Calculations on gamma′-Ni₃Al (uniaxial strain ∥ [111]: +1.6%) with EAM (force field) yield an E_strain of 2.741 meV atom⁻¹ and a stress along the uniaxial loading direction (positive for tension) of 4.957 GPa.
Calculations on RhInCu₂ (space group No. 25) (using the RhAgCu₂ cell parameters) with optB88-vdW yield an average DOS within approximately ±0.2 eV of the Fermi level of 0.482 states/eV per atom.
Calculations on Fe₂Ni₉Pb (space group No. 123) with GGA-PBEsol yield a formation enthalpy of 0.01 eV/atom.
Calculations on MnN2Se2 (space group C2/m) (spins up-up-down) with rev-vdW-DF2 yield an average DOS within approximately ±0.4 eV of the Fermi level of 0.332 states/eV per atom, a spin polarisation near the Fermi level of -17.27 % and a highest spin magnetic moment among all atomic sites of 2.734 μ_B.
With HSE, we obtain for PbZrO₃ (space group No. 38) a longest Pb bond length in the first coordination shell of 2.641 angstrom.
Calculations on Au2MoO4 (space group Fd-3m) with SevenNet-l3i5 (machine-learned potential) yield a lowest optical phonon frequency at Γ (imaginary shown as negative) of -130.5 cm⁻¹.
With r2SCAN+D3(BJ), we obtain for TiMo₂TaS₈ (space group No. 187) (uniaxial ε_[1-100] = +1.6%, ε_⊥ = 0) an avg. NN distance r_NN of 2.427 angstrom, a shortest S nearest-neighbour distance of 2.416 angstrom and a longest S bond length in the first coordination shell of 2.462 angstrom.
Calculations on Ag₂CdSiSSe₃ (space group No. 8) with GAM (remark: doubtful) yield a directionally averaged hole effective mass (harmonic mean) of 0.814 m_e.
With GGA-PBEsol, we obtain for Pt₃Mg (space group No. 139) a volume of 15.1 A^3/atom. In experiments on Pt3Mg (P4/mmm), the volume is 14.00 Å³/atom (diffraction).
With r²SCAN, we obtain for Pd₄Ni (space group No. 166) (magnetic ordering: ferromagnetic) an average DOS within approximately ±0.4 eV of the Fermi level of 1.022 states/eV per atom, a spin polarisation near the Fermi level of -34.10 % and a highest spin magnetic moment among all atomic sites of 1.100 μ_B.
Calculations on Ba₂CoOsO₆ (space group No. 123) (P4/mmm site ordering, fraction of unlike pairs = 67%) with WC yield a total magnetic moment per atom of 0.39 μ_B/atom.
Calculations on ZrZn2Ga (space group P63/mmc) with GGA-PBEsol yield a volume of 16.5 A^3/atom.
Calculations on C₁₀H₂₄P₂O₄ (space group No. 12) (uniaxial strain ∥ [001]: +2%) with rVV10 yield an E_strain of 0.063 meV atom⁻¹ and a stress along the uniaxial loading direction (positive for tension) of 0.062 GPa.
With rev-vdW-DF2, we obtain for HfSTe (space group No. 187) a formation enthalpy of -1.05 eV/atom.
With r²SCAN, we obtain for Mn₄NO (space group No. 109) (remark: not the ground state; doubtful: it relaxed to a cell whose proportions differ from the given one's by over 8%) a total magnetic moment per atom of 2.47 μ_B/atom.
Calculations on C₄H₆N₂S₃ (space group No. 14) with HSE06+D3 yield a computed E_g^dir of 3.782 eV.
Calculations on ordered Zn₂S₀.₅Se₀.₅Po (space group No. 121) with PET-MAD-S 1.6 (machine-learned potential) yield a volume of 26.0 A^3/atom.
Calculations on SrFeRuO6 (space group P312) with r²SCAN yield a total magnetic moment per atom of 0.64 μ_B/atom.
Calculations on Y₄Ag₃Zn (space group No. 123) (+2% (001) biaxial strain, out-of-plane dimension fixed) with r²SCAN yield an average DOS within approximately ±0.2 eV of the Fermi level of 0.647 states/eV per atom, an E_strain of 8.628 meV atom⁻¹ and a direction-averaged in-plane stress σ_ip (positive for tension) of 2.865 GPa.
Calculations on Y8Fe2InGa5 (space group I4/mmm) with PET-OMat-S (machine-learned potential) yield a volume of 22.5 A^3/atom.
Calculations on Ba₃Bi₂O₇ (space group No. 139) (+3% (001) biaxial strain, out-of-plane dimension fixed) with r²SCAN yield an average DOS within approximately ±0.4 eV of the Fermi level of 0.146 states/eV per atom, an E_strain of 20.89 meV atom⁻¹ and a direction-averaged in-plane stress σ_ip (positive for tension) of 6.082 GPa.
Calculations on C₄H₃F₂N (space group No. 61) with rVV10 yield a computed E_g of 3.11 eV.
With GGA-PBEsol, we obtain for Hf₂Ir₂Co₂InZn (space group No. 115) an average DOS within approximately ±0.2 eV of the Fermi level of 0.415 states/eV per atom, a spin polarisation near the Fermi level of -10.16 % and a highest spin magnetic moment among all atomic sites of 0.620 μ_B.
With GW (G0W0 from r2SCAN), we obtain for Cu3PSe4 (space group Pmn21) (remark: doubtful: the result may owe much to the strain of another method's geometry) a computed E_g^dir of 0.651 eV. Experimentally, it has a band gap of 1.35 eV (optical band gap).